Computed values

With AM05, we obtain for WNi3Zn2 (P4/mmm) a cell volume per atom of 12 Å3/atom.

With GFN1-xTB (tight binding), we obtain for orthorhombic ordered BeTe0.25Se0.75 (Amm2) a cell volume per atom of 19 Å3/atom.

Calculations on tetragonal ordered CdSe0.5Te0.5 (P4/nmm) with r²SCAN yield a cell volume per atom of 26 Å3/atom.

Calculations on tetragonal SrRu2Si2 (I4/mmm) with r²SCAN yield a cell volume per atom of 18 Å3/atom.

With r²SCAN, we obtain for monoclinic Ca2La2CuAgP4 (Cm) a cell volume per atom of 25 Å3/atom.

Calculations on monoclinic In3AlP3Sb (Cm) with LDA yield a cell volume per atom of 25 Å3/atom.

In the lab, WSi2 (I4/mmm) shows a volume of 13.48 Å³/atom (diffraction). With r²SCAN, we obtain for hexagonal WSi2 a cell volume per atom of 13 Å3/atom.

With GGA-PBEsol, we obtain for MgPtIn (F-43m) a cell volume per atom of 21 Å3/atom.

Calculations on cubic K2YO6I (Fm-3m) with LDA yield a cell volume per atom of 14 Å3/atom.

Calculations on tetragonal CaZn2GaSi (I-4m2) with r²SCAN+SOC yield a cell volume per atom of 18 Å3/atom.

Calculations on cubic HfPdCuIn (F-43m) ((110) in-plane biaxial strain of +1.5%) with SevenNet-l3i5 (machine-learned potential) yield a cell volume per atom of 17 Å3/atom.

Calculations on cubic Ag2CuIn (F-43m) with WC yield a cell volume per atom of 17 Å3/atom.

Experimentally, HgTe (F-43m) has a volume of 33.70 Å³/atom (diffraction). With AM05, we obtain for cinnabar-type HgTe a cell volume per atom of 28 Å3/atom.

Calculations on orthorhombic Nb4Ni (Fmmm) with SevenNet-l3i5 (machine-learned potential) (remark: doubtful: it relaxed to a cell whose proportions differ from the given one's by over 8%) yield a cell volume per atom of 17 Å3/atom.

With HSE06, we obtain for rhombohedral BeHg3SeTe3 (R3m) a cell volume per atom of 31 Å3/atom.

With GGA-PBEsol, we obtain for monoclinic Ni2PtB3 (C2/m) a cell volume per atom of 10 Å3/atom.

With LDA, we obtain for rhombohedral ordered Mg0.5Hg0.5O (R-3m) a cell volume per atom of 13 Å3/atom.

When Ag2CO3 (P21/m) at ambient pressure is measured, the volume is 12.57 Å³/atom (diffraction). Calculations on Ag2CO3 (P21/m) (at 5 GPa) with LDA yield a cell volume per atom of 11 Å3/atom.

Calculations on hexagonal RuCu3 (P-6m2) with LDA yield a cell volume per atom of 12 Å3/atom.

With GGA-PBEsol, we obtain for hexagonal ordered Mg0.5Cd0.5I (P6_3/mmc) (remark: doubtful: two programs disagree under PBEsol) a cell volume per atom of 40 Å3/atom.

With HSE06, we obtain for SrMg2H6 (P4/mmm) a cell volume per atom of 13 Å3/atom.

With HISS, we obtain for Sr6SiGeO2 (Imm2) a cell volume per atom of 25 Å3/atom.

With HSE06+D3(BJ), we obtain for laitakarite (Bi4Se2S) (under 1.5 GPa pressure) a cell volume per atom of 27 Å3/atom.

With optPBE-vdW, we obtain for LaYO3 (R-3) a cell volume per atom of 16 Å3/atom.

Calculations on orthorhombic Nb2Ir3 (Immm) with MACE-MPA-0 (machine-learned potential) yield a cell volume per atom of 16 Å3/atom.

Calculations on hexagonal AgCu (P6_3/mmc) with MS2 yield a cell volume per atom of 16 Å3/atom.

With TM, we obtain for monoclinic In2AsAlSb4 (Pm) a cell volume per atom of 32 Å3/atom.

With optB88-vdW, we obtain for MgYSn2 (P4/mmm) a cell volume per atom of 26 Å3/atom.

With r²SCAN+SOC, we obtain for Ta3W5 (I-4m2) a cell volume per atom of 17 Å3/atom.

With r²SCAN, we obtain for tetragonal Fe3CoSn8 (P422) a cell volume per atom of 19 Å3/atom.

Calculations on trigonal HfPt4Se9Te (P3m1) with GFN1-xTB (tight binding) (remark: doubtful: it relaxed to a cell whose proportions differ from the given one's by over 8%) yield a cell volume per atom of 20 Å3/atom.

With r²SCAN, we obtain for cubic AlP ((111) in-plane biaxial strain of +3%) a cell volume per atom of 21 Å3/atom.